Computed values

| Formula | Symmetry | Case | Method | Remark | Result | measured |
|---|---|---|---|---|---|---|
| γ-CuCl | - | structure from r2SCAN relaxation | CAM-B3LYP | - | calculated band gap 5.48 eV | band gap 3.3 eV |
| antifluorite K₂O | - | - | r2SCAN+rVV10 | - | volume 21.1 Å³ per atom | volume 22.22 Å³/atom (diffraction) |
| tetragonal CsPb₂Br₅ | - | - | r2SCAN+D4, Reuss's bound, as under hydrostatic pressure | - | bulk modulus 15 GPa | bulk modulus 11.5 GPa (tetragonal layered, high-pressure diffraction) |
| α-Ta | - | - | r2SCAN+rVV10 | - | elastic constant C33 282 GPa; elastic constant C44 79.2 GPa; elastic constant C66 79.2 GPa | C44 82.55 GPa (cubic, single crystal, 298 K) |
| orthorhombic Ta₃N₅ | - | - | r2SCAN0 | the highest polar mode's | TO phonon at Γ 887 cm⁻¹ | - |
| Cs₂ZnGe₃Te₈ | P2₁2₁2₁, no. 19 | - | AM05 | - | energy of formation -0.39 eV per atom | - |
| europium zinc phosphide EuZn₂P₂ | P3̄m1, no. 164 | - | rev-vdW-DF2 | - | longitudinal speed of sound 4.64 km/s; transverse speed of sound 2.67 km/s; Debye temperature 327 K | - |
| cubic AlAs | - | - | DFT-LDA | - | volume 22.3 Å³ per atom | volume 22.67 Å³/atom (diffraction) |
| L21 Ni₂NbSn | - | - | RPBE | - | longitudinal speed of sound 4.79 km/s; transverse speed of sound 1.94 km/s; Debye temperature 251 K | Debye temperature 206 K (calorimetric, low-temperature specific heat) |
| Bi2Mo3O12 | P21/c | - | r2SCAN+D3 | D3 may have made this false | calculated least direct gap 2.86 eV | band gap 2.88 eV |
| BSb | F4̄3m, no. 216 | - | AM05 | - | energy of formation 0.36 eV per atom | - |
| pyrite-type RhSe₂ | - | - | RPBE | - | energy of formation -0.28 eV per atom | - |